With DFT (PBE), we obtain for O$_7$P$_2$Pb$_2$ (P2$_1$/c, no. 14) ((001) in-plane biaxial strain of +1.5%) a volume of 17.4 Å³ per atom. Experimentally, unstrained O7P2Pb2 (P-1) has a volume of 13.86 Å³/atom (diffraction).
With PET-OMAD-S (machine-learned potential), we obtain for C14 Mn$_2$Ti a volume of 12.2 Å³ per atom. As measured, Mn2Ti (P63/mmc) has a volume of 13.27 Å³/atom (diffraction).
With DFT (PBEsol), we obtain for BiNaSSe (I4$_1$md, no. 109) ((110) in-plane biaxial strain of -1.5%) a hole mass (harmonic mean over directions) of 0.128 m_e, an energy relative to the unstrained cell of 2.872 meV/atom and a mean in-plane stress, positive in tension of -1.161 GPa.
Calculations on CuNi (P$\bar{6}$m2, no. 187) with DFT (r2SCAN) (remark: doubtful) yield a mean Fermi velocity of 4.126 10⁵ m/s.
With DFT (r2SCAN), we obtain for GeSn (P6$_3$mc, no. 186) (+0.8% strain applied along the [11$\bar{2}$0] axis) an energy relative to the unstrained cell of 0.549 meV/atom and a uniaxial stress, positive in tension of 0.762 GPa.
Calculations on Hf$_3$NbO$_8$ (P$\bar{4}$m2, no. 115) with DFT (PBE) (remark: doubtful: it includes the strain energy of another functional's geometry) yield an energy of formation of -3.24 eV per atom.
Calculations on CoS$_3$Sb (P4mm, no. 99) with DFT (PBEsol) yield a lattice constant a of 4.178 Å, a lattice constant c of 5.324 Å, a density of 4.947 g/cm³, a mean distance to the nearest neighbour of 2.266 Å, a shortest distance from Sb to its first shell of neighbours of 2.674 Å and a longest distance from Sb to its first shell of neighbours of 2.674 Å.
Calculations on In (Pm$\bar{3}$m, no. 221) with DFT (r2SCAN) (remark: doubtful) yield a mean Fermi velocity of 13.75 10⁵ m/s.